CrC7O5NHF2 (P-1): theory against experiment

Volume: expt.: 13.96 Å³/atom (128 K, diffraction) | calculated: r2SCAN+rVV10 13.05 Å³/atom